{"formula": "Y4Cu4W7O32Se", "sg": "P1", "xc": "hybrid DFT (HSE06)", "computed band gap Eg [eV]": 1.56}
{"formula": "BaSiO3", "sg": "C2/c", "xc": "DD-r²SCANH with spin-orbit coupling", "computed band gap Eg [eV]": 8.30}
{"formula": "(111)-oriented ZnCu2SiTeS3 surface", "sg": "Cm", "xc": "DFT (r2SCAN)", "surface energy σ [J/m^2]": 0.46}
{"formula": "Al4CdAs4S", "sg": "R3m", "xc": "hybrid DFT (HSE06)", "computed minimum direct band gap [eV]": 2.35, "D_calc [g/cc]": 3.92, "energy relative to the most stable decomposition products [meV/atom]": -10}
{"formula": "ZrGe2O6", "sg": "C2/c", "xc": "hybrid DFT (HSE06)", "computed band gap Eg [eV]": 5.98}
{"formula": "ZnPdSr2", "sg": "R3m", "case": "V_Sr⁰", "xc": "r²SCAN+rVV10", "change in net magnetic moment per vacancy [μB]": 0.11}
{"formula": "Dy2SnSe", "sg": "I41/amd", "xc": "DFT (r2SCAN)", "remark": "4f moments left out", "net spin moment [Bohr magnetons per atom]": 0.00}
{"formula": "SnAl4Cu15", "sg": "P4/mmm", "xc": "DFT (r2SCAN)", "square root of the Fermi-surface average of v_F² [10⁵ m/s]": 9.99, "plasma frequency for light polarized along a [eV]": 7.87, "b-axis plasma frequency [eV]": 7.87, "plasma energy along the c direction [eV]": 6.75}
{"formula": "HgHf2", "sg": "I4/mmm", "xc": "r²SCAN+rVV10", "E_form [eV/atom]": -0.19}
{"formula": "Ir2Mg5La", "sg": "Immm", "xc": "DFT (r2SCAN)", "shear elastic modulus [GPa]": 33, "Young's modulus E [GPa]": 85}
{"formula": "Pb7Cu8CoHo8", "sg": "Fmm2", "xc": "DFT (r2SCAN)", "remark": "4f moments left out; the magnetic order is undecided", "largest local moment [μB]": 1.30, "saturation magnetization [T]": 0.01, "unsigned degree of spin polarisation at EF [%]": 3, "FM stabilisation energy against the most favourable competing order [meV per magnetic atom]": 2}
{"formula": "Cs2ZnZrSe4", "sg": "Fddd", "xc": "DFT (r2SCAN)", "net spin moment [Bohr magnetons per atom]": 0.00}
{"formula": "RuLiGe4", "sg": "I4/mcm", "xc": "DFT (r2SCAN)", "shear elastic modulus [GPa]": 74, "Young's modulus E [GPa]": 176}
{"formula": "Rh2HoGe2", "sg": "I4/mmm", "xc": "DFT (r2SCAN)", "V/N [Å³ per atom]": 17.2}
{"formula": "CoScPO", "sg": "P4/nmm", "xc": "DFT (r2SCAN)", "E_form [eV/atom]": -2.00}
{"formula": "Ba2La2Se5", "sg": "Cmce", "case": "(001) surface", "xc": "r²SCAN+rVV10", "surface energy σ [J/m^2]": 0.71}
{"formula": "Na5Np3O12", "sg": "P-62m", "xc": "DFT (r2SCAN)", "particle elongation (Gibbs–Wulff construction)": 2.25, "equilibrium crystal shape (ECS) flatness": 1, "proportion of the equilibrium particle surface occupied by the dominant facet type [%]": 50, "⟨γ⟩_Wulff [J/m^2]": 0.45, "E_f of a 5 nm nanoparticle [eV/atom]": -2.570, "sphericity of the Wulff shape": 0.87}
{"formula": "Mg2BaSi2O7", "sg": "Cmcm", "xc": "hybrid DFT (HSE06)", "computed band gap Eg [eV]": 6.11}
{"formula": "ZrMnO3", "sg": "R3c", "xc": "r²SCAN+U", "compression modulus [GPa]": 176}
{"formula": "ScPtGe", "sg": "Pnma", "xc": "r²SCAN+rVV10", "V/N [Å³ per atom]": 17.2}
{"formula": "(130)-oriented Ti3SiC surface", "sg": "Cmcm", "xc": "DFT (r2SCAN)", "E_vac − EF [eV]": 4.20}
{"formula": "Mo10Ag6O33", "sg": "P-1", "measured": "volume 13.71 Å³/atom (diffraction)", "xc": "DFT (r2SCAN)", "V/N [Å³ per atom]": 13.3}
{"formula": "IrN2", "sg": "P21/c", "xc": "DFT (r2SCAN)", "shear elastic modulus [GPa]": 226, "Young's modulus E [GPa]": 562}
{"formula": "FeAsTe", "sg": "P21/c", "xc": "DFT (r2SCAN)", "V/N [Å³ per atom]": 17.9}
{"formula": "Sc4Sb3S", "sg": "Cmmm", "case": "(201) surface", "xc": "r²SCAN+rVV10", "surface energy σ [J/m^2]": 0.65}
{"formula": "Rh3NiCe2", "sg": "R-3m", "xc": "r²SCAN+rVV10", "shear elastic modulus [GPa]": 53, "Young's modulus E [GPa]": 143}
{"formula": "OsSbS", "sg": "P21/c", "xc": "r²SCAN+rVV10", "net spin moment [Bohr magnetons per atom]": 0.00}
{"formula": "(211)-oriented AlTa3 surface", "sg": "Pm-3n", "xc": "RPBE", "adsorption energy of atomic nitrogen at the GGA-RPBE level [eV]": -2.90}
{"formula": "TaZr3C4", "sg": "Pm-3m", "xc": "DFT (r2SCAN)", "particle elongation (Gibbs–Wulff construction)": 1, "equilibrium crystal shape (ECS) flatness": 1, "proportion of the equilibrium particle surface occupied by the dominant facet type [%]": 100, "⟨γ⟩_Wulff [J/m^2]": 1.636, "E_f of a 5 nm nanoparticle [eV/atom]": -0.744, "sphericity of the Wulff shape": 0.81}
{"formula": "IrNiZr", "sg": "Imma", "xc": "DFT (r2SCAN)", "E_form [eV/atom]": -0.67}
{"formula": "Y2GeP", "sg": "Cmcm", "xc": "hybrid DFT (HSE06)", "E_form [eV/atom]": -1.40}
{"formula": "Ga2TaHf3", "sg": "Fmm2", "xc": "DFT (r2SCAN)", "ΔE_H* (r2SCAN) [eV]": -1.18}